First-principles data

Formula, Space group, Case, Functional, Volume [Å³ per atom], measured
K3SrF5, Cmc21, -, r2SCAN, 17, -
Ni2SiTe4, R-3m, -, r2SCAN+rVV10, 22, -
Mg3NTe2, #129, -, r2SCAN+rVV10, 22, -
W2Mo9MnC6 (tungsten molybdenum manganese carbide), #8, -, r2SCAN, 12, -
Zr-Ga compound Zr2Ga, #140, -, r2SCAN, 20, volume 20.39 Å³/atom (diffraction)
Al2RuO5 (aluminum ruthenium oxide), #15, -, r2SCAN, 9, -
Zn3HfPN5, #59, -, r2SCAN+rVV10, 12, -
Co3RhSi2 (cobalt rhodium silicide), #11, -, r2SCAN, 11, -
TcNiSi2 (technetium nickel silicide), #72, -, r2SCAN, 12, -
BrF5, P-1, -, r2SCAN+rVV10, 14, -
Ra3Bi2O6 (radium bismuth oxide), #63, spin-paired calculation, r2SCAN, 20, -
CuMnOSe, Pc, -, r2SCAN+rVV10, 16, -